First-principles data

PBE predicts that a Ga_Si center (site 2 of 4) in ordered Ge0.3Si0.7 (space group Imm2) (14.3% Ga) has a lattice constant a of 3.920 Å, a lattice constant b of 19.86 Å, a lattice constant c of 5.637 Å, a mean distance from the doped site to its 4 nearest neighbours of 2.461 Å and a change in volume per atom of 2.363 %.

PBE predicts that β-manganese pyrovanadate (space group C2/m) has a lattice constant a of 6.432 Å, a lattice constant b of 8.755 Å and a lattice constant c of 5.056 Å. As measured, it has a = 6.713, b = 8.725, c = 4.969 Å (beta, monoclinic, diffraction, on the paper's own axes).

PBE+D3(BJ) gives ordered Bi2S1.5Te1.5 (space group C2/m) a lattice constant a of 20.24 Å, a lattice constant b of 4.184 Å, a lattice constant c of 7.142 Å, a density of 7.242 g/cm³, a mean distance to the nearest neighbour of 2.859 Å and a β of the conventional cell of 94.50 °.

PBEsol predicts that a Si_P center (next to 4 Al) in InAl5P2As4 (space group Pmm2) (1 in 4) has a lattice constant a of 4.002 Å, a lattice constant b of 4.042 Å, a lattice constant c of 17.12 Å, a mean distance from the doped site to its 4 nearest neighbours of 2.436 Å and a change in volume per atom of 1.098 %.

rev-vdW-DF2 gives a P_S center (next to 3 Mo) in MoCrS2Se2 (space group P3m1) (12.5% P) a lattice constant a of 3.199 Å, a lattice constant c of 12.21 Å, a mean distance from the doped site to its 3 nearest neighbours of 2.413 Å and a change in volume per atom of -2.473 %.

PBE gives ZrTaAlC (space group P-3m1) a lattice constant a of 3.210 Å and a lattice constant c of 14.23 Å.

PBEsol predicts that a P_C center (next to 6 Hf) in Hf2Ti2C3N (space group R-3m) (8.33% P) has a lattice constant a of 3.171 Å, a lattice constant c of 30.97 Å, a mean distance from the doped site to its 6 nearest neighbours of 2.404 Å and a change in volume per atom of 2.829 %.

PBEsol predicts that a Ga_Si center in ordered TiSi0.5Ge0.5 (space group Pmmm) (12.5% Ga) has a lattice constant a of 3.647 Å, a lattice constant b of 3.779 Å, a lattice constant c of 4.322 Å, a mean distance from the doped site to its 12 nearest neighbours of 2.784 Å and a change in volume per atom of 0.280 %.